Calculated properties

compound & symmetry & system & theory & remark & cell volume per atom [Å3/atom] & observed \\
\hline
AuGaTe$_2$ & Cmmm & P4/mmm order with 67% unlike pairs & SevenNet-l3i5 (machine-learned potential) & - & 25.1 & - \\
fluorite-type Al$_2$Cu & - & -3% biaxial strain in the (001) plane & DFT-PBE & - & 15.6 & unstrained Al2Cu (I4/mcm): volume 14.96 Å³/atom (diffraction) \\
CdTe$_2$Zn & R3m & -1.5% biaxial strain in the (0001) plane & MACE-MPA-0 (machine-learned potential) & - & 32.6 & - \\
Sb4Se3Te3 & C2/m & at 6 GPa & DFT (LDA) & - & 26.0 & - \\
Ga$_4$LaPt$_4$Y & P4mm & -2% biaxial strain in the (001) plane & PET-OMat-S (machine-learned potential) & - & 19.0 & - \\
AgAl3 & P4/mmm & -2% biaxial strain in the (001) plane & DFT-PBEsol & - & 15.8 & - \\
Al$_2$GaSb$_3$ & P3m1 & - & r2SCAN+D3(BJ)-ATM+SOC & - & 28.9 & - \\
BrCdI$_2$K & P4/mmm & - & SCAN & - & 38.4 & - \\
TaAl & P-6m2 & - & LAK & - & 17.5 & - \\
Heusler Fe$_2$MnSi & - & - & DFT (LDA) & not the ground state & 10.2 & volume 10.92 Å³/atom (diffraction) \\
GeO$_4$Si & P312 & - & rigid-ion Morse (force field) & doubtful & 18.9 & - \\
wurtzite SZn & P6$_3$mc & +1.6% uniaxial strain along [11-20] & DFT (LDA) & - & 18.7 & unstrained SZn (P63mc): volume 19.81 Å³/atom (diffraction) \\